{"compound": "Bi₂SSeTe", "system": "nanosheet", "method": "HSE06@PBE", "remark": "doubtful", "electron affinity χ [eV]": 4.9}
{"compound": "hexagonal Pt₆GeSi₂", "space_group": "No. 174", "method": "DFT-PBEsol", "electronic DOS in a window of about ±0.2 eV centered on the Fermi energy [states/eV per atom]": 0.203}
{"compound": "cubic PtCoGe", "space_group": "No. 216", "method": "PET-OMat-S (machine-learned potential)", "B0 [GPa]": 167}
{"compound": "tetragonal RbCuTe", "space_group": "No. 129", "system": "(001) in-plane biaxial strain of +1%", "method": "PBE+D3", "remark": "without LO-TO splitting", "highest phonon wavenumber at q = 0 (without LO–TO splitting) [cm^-1]": 123}
{"compound": "Ba2ZnH6", "space_group": "I4/mmm", "method": "PET-MAD-S 1.6 (machine-learned potential)", "B0 [GPa]": 37}
{"compound": "ScGa2AlN4", "space_group": "P-42m", "method": "SevenNet-l3i5+D3(BJ) (machine-learned potential)", "lowest ω_opt(Γ) (< 0 if imaginary) [cm^-1]": 171.6}
{"compound": "tetragonal TiHfCN", "space_group": "No. 123", "system": "(001) in-plane biaxial strain of -1%", "method": "DFT-PBE", "lowest ω_opt(Γ) (< 0 if imaginary) [cm^-1]": 222.5}
{"compound": "Ir2Pt2GeSi3", "space_group": "Pm", "method": "PET-OMat-S (machine-learned potential)", "remark": "without LO-TO splitting", "highest phonon wavenumber at q = 0 (without LO–TO splitting) [cm^-1]": 406}
{"compound": "L11 CoPt", "space_group": "No. 166", "system": "magnetic moments reversed on every other (112̄0) plane", "experiment": "CoPt (P4/mmm): ordered moment = 1.7 μB (powder, for Co, neutron diffraction)", "method": "DFT-PBEsol", "electronic DOS in a window of about ±0.4 eV centered on the Fermi energy [states/eV per atom]": 1.895, "maximum site-projected spin moment [Bohr magnetons]": 1.463, "E − E(FM start) [meV per Co atom]": 266.9}
{"compound": "Mn2NiGaAl4", "space_group": "Pmmm", "method": "DFT-r2SCAN", "electronic DOS in a window of about ±0.2 eV centered on the Fermi energy [states/eV per atom]": 0.362, "DOS spin polarization near EF [%]": -8.33, "maximum site-projected spin moment [Bohr magnetons]": 3.012}
{"compound": "ZrGeO4", "space_group": "I-4m2", "method": "DFT-PBE", "Voigt–Reuss–Hill shear modulus [GPa]": 54.24, "modulus of elasticity (Hill average) [GPa]": 146.7, "elastic modulus C11 [GPa]": 280.9, "elastic modulus C12 [GPa]": 91.96, "elastic modulus C13 [GPa]": 126.1}
{"compound": "monoclinic As₄SeS", "space_group": "No. 7", "system": "external pressure of 2 GPa", "method": "rev-vdW-DF2", "volume per atom [Å3/atom]": 21}